[DFT-LDA] monoclinic ordered Ta₀.₅Nb₀.₅Bi (space group Pc) (remark: doubtful: it includes the strain energy of another functional's geometry): ΔHf = 0.3 eV per atom
[MACE-MPA-0+D3(BJ) (machine-learned potential)] tetragonal SnHf₂Ba₃O₉ (space group P4/mmm): ΔHf = -3.2 eV per atom
[GGA-PBE] rhombohedral Bi₂Ag (space group R3̄m): average volume per atom = 27 Å³/atom
[PET-OMat-S (machine-learned potential)] tetragonal NiLiP (space group P4/nmm): average volume per atom = 13 Å³/atom
[LAK] W3NbSi8 (space group C2/m): calculated band gap = 0.0 eV
[r2SCAN+D3(BJ)] cubic carbon (C) (space group Fd3̄m), +1% isotropic strain within the (111) plane: average volume per atom = 6 Å³/atom; vs experiment: unstrained C (Fd-3m): volume 5.67 Å³/atom (diffraction)
[MACE-MPA-0 (machine-learned potential)] rhombohedral NiMnTe₂ (space group R3̄m): average volume per atom = 21 Å³/atom
[GGA-PBE] orthorhombic Li₃GeC₂ (space group Imm2): ΔHf = 0.3 eV per atom
[GGA-PBEsol] cubic sodium tetraselenophosphate: average volume per atom = 24 Å³/atom
[PBE+D3(BJ)] trigonal TaSbCl (space group P3m1), pressure: 4 GPa: ΔV/V0 = -6.231 %
[GGA-PBE] monoclinic Ge₃Si₂C₇ (space group Cm), +2.4% biaxial strain parallel to (100), zero out-of-plane strain: DOS near EF (about ±0.4 eV) = 0.179 states/eV per atom, strain-induced change in total energy = 14.51 meV/atom, average in-plane stress (tensile positive) = 8.211 GPa
[PET-OMat-S (machine-learned potential)] NiZnIn2 (space group P-3m1): c44 = 16.63 GPa, Poisson's ratio νH in the Hill approximation = 0.362, longitudinal sound velocity vl (polycrystalline) = 3.452 km s⁻¹, transverse sound velocity vt of the polycrystalline aggregate = 1.607 km s⁻¹, Debye temperature derived from elastic moduli = 198.3 K